DFT results

* CaGeTe$_2$ (Fd$\bar{3}$m): DFT-r2SCAN computed energy gap 2.02 eV
* ZnCd$_2$MgTe$_4$ (P3m1): DFT-PBEsol enthalpy of formation -0.47 eV atom⁻¹
* PbHg5S2Te4 (P3m1): CAM-B3LYP computed energy gap 1.99 eV
* Pb$_2$TiLiO$_6$ (R3), +3% strain along the [1$\bar{1}$00] axis, no transverse cell relaxation: DFT-r2SCAN ⟨d$_{NN}$⟩ 2.033 Å, smallest first-neighbour distance of lead 2.149 Å, maximum first-shell Pb–neighbour separation r$_{max}$ 2.374 Å
* CuIn$_2$Sb (Amm2): HSE12s (remark: doubtful) electronic DOS in a window of about ±0.2 eV centered on the Fermi energy 0.263 states/eV per atom
* Sc$_4$CSeS$_2$ (Imma), Imma ordered phase, 62% dissimilar pairs: PET-OMAD-S (machine-learned potential) Hill shear modulus 69.99 GPa, Young's modulus E in the Hill approximation 173.3 GPa, ω$_{max}$(Γ) of the simulation cell 469.7 cm^-1, energy relative to the ordered Cmmm structure 68.42 meV atom⁻¹, Poisson's ratio from the Hill-averaged bulk and shear moduli 0.238, speed of sound (longitudinal, polycrystalline) 6.984 km/s
* CuCaAsF (P4/nmm): DFT-PBEsol (remark: without LO-TO splitting) ω$_{max}$(Γ) 352 cm^-1
* Nb$_3$B$_4$ (Immm), +2.4% (010) biaxial strain: DFT-r2SCAN maximum first-shell Nb–neighbour separation r$_{max}$ 2.651 Å, (010) out-of-plane strain -1.464 %
* CuIrBa$_2$O$_6$ (I4/m): DFT-r2SCAN (remark: doubtful: it includes the strain energy of another functional's geometry) enthalpy of formation -1.74 eV atom⁻¹
* PtNiF2 (R-3m), +3.6% biaxial strain in the (0001) plane, other dimensions held: r²SCAN+rVV10 ⟨d$_{NN}$⟩ 2.192 Å, smallest first-neighbour distance of fluorine 1.973 Å, maximum first-shell F–neighbour separation r$_{max}$ 1.973 Å
* Cd$_4$SnTe$_5$ (R3m): DFT-r2SCAN hole effective mass (harmonic mean over directions) 0.709 m_e
* CsO$_3$Cl (R3m): MACE-MPA-0 (machine-learned potential) V/N 21.7 Å³/atom; vs experiment: volume = 19.67 Å³/atom (298 K, diffraction)